Computed values

With DFT-r2SCAN, we obtain for Y3IrO in Cmcm, orthorhombic a net spin moment of 0.0 Bohr magnetons per atom.
Calculations on Mg7ZnNi16O32 in I-42m, tetragonal with r²SCAN+U yield a compression modulus of 170 GPa.
Calculations on SrCoAl4 in Pmma, orthorhombic with DFT-r2SCAN yield an E_form of the lowest-energy stoichiometric antisite pair of 2.12 eV.
With rev-vdW-DF2, we obtain for SbS7F48 in Im-3m, cubic (remark: the magnetic order is undecided) a net spin moment of 0.0 Bohr magnetons per atom.
With derived from HSE06+D3, and from the study of doping limits (r²SCAN+rVV10, against HSE06's band edges), we obtain for MgAl2Se2S2 in R-3m, rhombohedral a Fermi energy range ΔE_F between the two doping limits of 1.56 eV.
Calculations on BaMg2S3 in Immm, orthorhombic with r²SCAN+rVV10 yield a ρ_calc of 3.41 g/cc, a formation energy ΔE_cp relative to the most competing phases of 25 meV per atom and a cohesive energy of the solid of 4.44 eV per atom.
With r²SCAN+rVV10, we obtain for the (10-14) facet of geikielite (magnesium titanate) in R-3, rhombohedral an ionization energy of 7.2 eV.
With DFT-r2SCAN, we obtain for CsCl-type LiAg in Pm-3m, cubic an average volume per atom of 16 A^3/atom. Experiment gives it a volume of 15.90 Å³/atom (diffraction).
Calculations on TlSrCl3 in Pnma with r²SCAN+rVV10 yield a compression modulus of 22 GPa.
With the study of a defect in DD-RSH-CAM (with r²SCAN+rVV10's lattice and size correction), we obtain for K_In in In4As3P in Pmm2, orthorhombic a donor ionisation energy E_C − E_D calculated with DD-RSH-CAM of 0.52 eV, a DD-RSH-CAM acceptor transition level of the defect relative to the valence band maximum of 0.48 eV and a distance of the deepest charge transition level from the closer band edge, calculated with DD-RSH-CAM of 0.22 eV.
Calculations on Ac6IrO12 in R-3, rhombohedral with r²SCAN+rVV10 yield a ΔH_f of -3.1 eV per atom.
With DD-r²SCANH with spin-orbit coupling, we obtain for pyrochlore yttrium pyrogermanate a calculated band-gap energy of 6.4 eV.